First-principles data

Crystal & Symmetry & Case & lab value & Theory & Remark & Result \\
\hline
AgAlSnTe2S2 & C2 & - & - & r2SCAN meta-GGA & - & mean electronic relative permittivity 7.385; long-wavelength refractive index (mean over directions) 2.717 \\
CaZn3SeTe3 & R3m & - & - & r2SCAN meta-GGA & without LO-TO splitting & highest zone-center phonon frequency 233 cm-1 \\
Na4RaP2 & R-3m & [1-100] axis strained uniaxially by -1% & - & r2SCAN meta-GGA & - & volume 26.1 Å³/atom \\
platinum ditelluride & Pa-3 & - & PtTe2 (Cd(OH)2 type, P-3m1): linear thermal expansion coefficient 5.8 10⁻⁶/K (powder, along a, 293 to 1143 K, high-temperature X-ray diffraction) & DFT (PBEsol) & doubtful: the k-mesh, or the interpolation on it, may be too coarse & mean linear thermal expansion coefficient at 300 K 9.301 10⁻⁶/K; mean Grüneisen parameter at 300 K 1.733 \\
ordered CdAs1.5P0.5 & C2 & - & - & r2SCAN meta-GGA & - & mean distance from As to its 4 nearest neighbours 2.569 Å; mean distance from P to its 4 nearest neighbours 2.473 Å \\
WN & Pm-3m & - & - & HSE06 hybrid DFT & - & density of states within about 0.2 eV of the Fermi level 0.203 states/eV per atom \\
ordered Mg0.5Zn0.5O & P-4m2 & - & Mg0.5Zn0.5O (alloy, P63mc): band gap 4.5 eV (film) & WC & - & calculated band gap 1.90 eV \\
ScLiSe2 & P-3m1 & - & - & r²SCANh & - & calculated smallest direct gap 2.955 eV \\
Cd5Zn3Se4Te4 & R3m & - & - & DFT (PBEsol) & - & lattice constant a 4.320 Å; lattice constant c 85.44 Å; density 5.715 g/cm³; mean distance to the nearest neighbour 2.615 Å \\
In7AlN4P4 & P3m1 & - & - & DFT (PBEsol) & - & lowest optical phonon at the zone centre (negative if imaginary) 26.16 cm⁻¹ \\
HgGePAs & I2_12_12_1 & with the lattice vectors of CdGePAs & - & HSE06 hybrid DFT & - & calculated smallest direct gap 0.200 eV \\
B3As2Sb & Imm2 & - & - & r2SCAN meta-GGA & - & volume 15.1 Å³/atom \\
SnAg4In3 & P-6m2 & - & - & HSE06 hybrid DFT & - & volume 21.7 Å³/atom \\
Pt3Ge2 & P-3m1 & - & - & r2SCAN meta-GGA & - & formation energy -0.33 eV/atom \\
Zr2Ge & P4/nmm & - & - & HSE06 hybrid DFT & - & volume 20.0 Å³/atom \\
Nb10SnPb & C2/m & [100] axis strained uniaxially by -0.75% & - & r2SCAN meta-GGA & without LO-TO splitting & highest zone-center phonon frequency 245 cm-1 \\
GdCuO2 & P6_3/mmc & P = 4.5 GPa & - & HSE06 hybrid DFT & - & net magnetic moment 1.75 μB/atom \\
Ca2RuH6 & Fm-3m & - & - & DFT (PBEsol) & - & volume 10.0 Å³/atom \\
ScIrPdIn & I-4m2 & - & - & DFT-LDA & without LO-TO splitting & highest zone-center phonon frequency 260 cm-1 \\
RbNaIn2Si2 & P4mm & - & - & PET-MAD-S 1.6 (machine-learned potential) & - & lowest optical phonon at the zone centre (negative if imaginary) 70.91 cm⁻¹ \\
MoNiGa & Imma & - & - & r²SCAN+rVV10 & - & density of states within about 0.2 eV of the Fermi level 0.526 states/eV per atom \\
SnMgSe2 & P6_3mc & ε = +1.6% along [1-100], all other strain components zero & - & rVV10 & - & lowest optical phonon at the zone centre (negative if imaginary) 18.77 cm⁻¹ \\
Sc4Au3In & R-3m & at 4.5 GPa & - & HSE06 hybrid DFT & - & lowest optical phonon at the zone centre (negative if imaginary) 26.13 cm⁻¹ \\
NaMnSb & P4/nmm & - & - & DFT (PBEsol) & not the ground state & calculated band gap 0.00 eV \\
rhombohedral LaAlO3 & R-3c & - & band gap 5.6 eV (perovskite) & DFT (PBEsol) & - & calculated band gap 3.94 eV \\
CsCdYF6 & P312 & on the lattice of RbCdYF6 & - & AM05 & - & calculated band gap 5.27 eV \\
Ti2Nb2C3N & Cmmm & - & - & HSE06 hybrid DFT & - & density of states within about 0.2 eV of the Fermi level 0.256 states/eV per atom \\
Sr2Li2AsPO8 & Amm2 & - & - & r²SCAN+D3(BJ) & - & mean electronic relative permittivity 2.705; long-wavelength refractive index (mean over directions) 1.645 \\
WRu3 & Pm-3m & - & - & DFT (PBEsol) & - & density of states within about 0.2 eV of the Fermi level 0.867 states/eV per atom; mean Fermi velocity 5.044 10⁵ m/s; Drude plasma energy (mean over directions) 7.641 eV; resistivity times mean free path, ρλ (mean over directions) 5.500 10⁻¹⁶ Ω m² \\
Hf2V2W3 & R-3m & with the lattice vectors of Ti2V2W3 & - & DFT (PBEsol) & - & phonon-limited resistivity at 300 K 26.4 μΩ cm \\
KIrSe2 & P-3m1 & - & - & DD-RSH-CAM & - & calculated smallest direct gap 2.368 eV \\
Ba2SrPbSe4 & P2/m & biaxial ε_∥ = +2.25%, (001) plane & - & PET-OMat-S (machine-learned potential) & - & energy relative to the unstrained cell 6.260 meV/atom; mean in-plane stress, positive in tension 1.293 GPa \\